First-principles data

wurtzite-derived Mg2PN3 | r2SCAN+rVV10 (remark: doubtful: it includes the strain energy of another functional's geometry) | ΔH_f -1.24 eV/atom
W2B3 [No. 63] | r2SCAN | ΔH_f -0.19 eV/atom
TiMoCu [P4/nmm] | r2SCAN | a 3.139 Å | cell parameter along the c axis 8.817 Å | D_calc 7.927 g/cm³ | average nearest-neighbor distance 2.625 Å | average distance between Mo and its 14 nearest neighbours 2.886 Å
HfTiRhAu3 [P4mm], 1 + 1 superlattice | PBEsol+DMFT | max. long-lived d moment (PM state) 0.332 μ_B | maximum instantaneous local moment of a d shell 1.633 μ_B | quasiparticle mass renormalisation 1.205
SrH2S2, ultrathin sheet, two monolayers stacked with a 180° twist, hydrogen above sulfur | HSE06+D3 | ionisation energy 5.97 eV
chalcopyrite CuGaS2 [I-42d] | HSE06 | E_onset (α = 10 μm⁻¹) 3.491 eV | reflectivity R(λ = 589 nm) 20.02 % | index of refraction at 589 nm 2.620 | extinction coefficient k at 589 nm 0.003 | index of refraction at 193 nm 2.632 | extinction coefficient k at 193 nm 1.024 [experiment: refractive index 2.67 (chalcopyrite)]
Co4ZrTiSi4 [No. 123], superlattice with 1/1 periodicity | BEEF-vdW | ΔH_f -0.67 eV/atom
Ni2SnTe2, ultrathin sheet, two monolayers stacked with a 180° twist, tellurium above tin | TM | work function φ 4.88 eV
Ba2SnPbO6 [P4/mmm], 1 + 1 superlattice | SevenNet-l3i5 (machine-learned potential) | bulk modulus B 116 GPa
NaLiSc2S4 [P3m1], 1 + 1 superlattice | r2SCAN | mean atomic volume 19.4 Å³ per atom
Sr4BiSbBr2 [No. 10], superlattice with 1/1 periodicity | PET-OMat-S (machine-learned potential) | shear modulus (VRH average) 11.41 GPa | VRH-averaged elastic modulus E 28.93 GPa | Hill-averaged Poisson ratio 0.267 | speed of sound (longitudinal, polycrystalline) 2.811 km/s | speed of sound (shear waves, polycrystal) 1.584 km/s | Debye temperature derived from elastic moduli 155.5 K
TaNbB4 [No. 191], superlattice with 1/1 periodicity | PBEsol | ΔH_f -0.76 eV/atom
CdSnSe [No. 67] | PBEsol | ΔH_f -0.22 eV/atom
Sc2AsS [No. 166] | rMS-RPBEl | calculated bandgap 0.00 eV
In2H2SeS [No. 1], superlattice with 1/1 periodicity | rSCAN (remark: doubtful: it includes the strain energy of another functional's geometry) | ΔH_f -0.46 eV/atom
L21 FeCo2Ga | HSE06 | net magnetization 1.38 μB per atom [experiment: saturation moment per atom 1.292 μB]